Simulation summary

TaNb3Mo3Al (R3)
functional: PBEsol
DOS within ~0.2 eV of EF: 0.622 states/eV per atom
Voigt–Reuss–Hill shear modulus: 92.49 GPa
E_VRH: 242.2 GPa
elastic stiffness coefficient c11: 329.4 GPa
elastic stiffness coefficient c12: 144.7 GPa
elastic stiffness coefficient c13: 161.2 GPa

Cd2Si2P3Sb (C2)
functional: AM05
computed smallest valence-to-conduction band gap at the same k-point: 0.789 eV

fcc Y (Fm-3m)
functional: PBEsol
volume: 31 Å³/atom
measured: Y (P63/mmc): volume 33.01 Å³/atom (diffraction)

In2Au2Pd (No. 164)
functional: MACE-MPA-0 (machine-learned potential)
lowest q = 0 optical phonon frequency ν_opt (minus sign if imaginary): 37.76 cm-1